DFT results

We ran r2SCAN+rVV10 on rhombohedral SnIn2SrO6 in R-3 (remark: doubtful) and found that its hole mass (harmonic mean over directions) is 2.292 m_e.
When monoclinic CdPtIr5La2 in Cm (at 10 GPa) is calculated with r2SCAN meta-GGA, the density of states within about 0.2 eV of the Fermi level is 0.821 states/eV per atom.
When monoclinic Al2GaBN4 in P2/m is calculated with r2SCAN0, the calculated band gap is 4.22 eV.
We ran GLLB-SC on monoclinic ordered In0.125Al0.875As0.875P0.125 in Cm and found that its hole mass (harmonic mean over directions) is 0.322 m_e.
We ran DFT-LDA on monoclinic Cu2MgSiS2Se2 in C2 and found that its calculated smallest direct gap is 1.387 eV.
When hexagonal Co6UGe6 in P6/mmm (under uniaxial strain of +1.6% in the [11-20] direction) is calculated with r2SCAN meta-GGA, the density of states within about 0.4 eV of the Fermi level is 0.850 states/eV per atom, the spin polarisation near the Fermi level is -12.64 % and the largest spin moment on one atom is 1.663 μB.
In experiments on MoGe2 (Pnma), the volume is 15.65 Å³/atom (diffraction). When beta-MoGe2 in I4/mmm is calculated with r2SCAN meta-GGA, the volume is 15.0 Å³ per atom.
When tetragonal Li5PTe in P4/mmm is calculated with HSE06 hybrid DFT, the electron effective mass is 0.40 electron masses.
We ran PET-OMat-S (machine-learned potential) on hexagonal USi2 (biaxial ε∥ = +1%, (10-10) plane) and found that its lowest optical phonon at the zone centre (negative if imaginary) is 155.3 cm⁻¹.
We ran DFT-LDA on cubic RuMg2H6 in Fm-3m (under uniaxial strain of -1% in the [111] direction) and found that its calculated band gap is 2.99 eV.
When Mg3Y3ZnSi2 in P-62m is calculated with HSE06 hybrid DFT, the calculated band gap is 0.00 eV.
We ran r2SCAN meta-GGA on trigonal Sc2N3 in P-3m1 and found that its calculated band gap is 0.00 eV.
We ran GGA-PBEsol on trigonal SnCd3Pb2S6 in P3m1 (keeping the Pb2Cd3SnSe6 lattice) (remark: doubtful: this method may have relaxed the cell to another structure than the given one) and found that its calculated smallest direct gap is 0.586 eV.
We ran PET-OMat-S (machine-learned potential) on RhMgIn3 in Pm-3m and found that its formation energy is -0.05 eV per atom.
When MgZn5S6 in C222 (-3% uniaxial strain along [001]) is calculated with M05, the calculated smallest direct gap is 4.404 eV and the median energy of the optical transitions is 8.634 eV.
We ran SevenNet-0 (machine-learned potential) on rhombohedral In5P2BiSb2 in R3m and found that its shear modulus (Hill average) is 11.55 GPa, its Young's modulus (Hill average) is 31.36 GPa, its elastic constant C11 is 49.56 GPa, its elastic constant C12 is 28.65 GPa, its elastic constant C13 is 28.81 GPa and its elastic constant C33 is 61.45 GPa.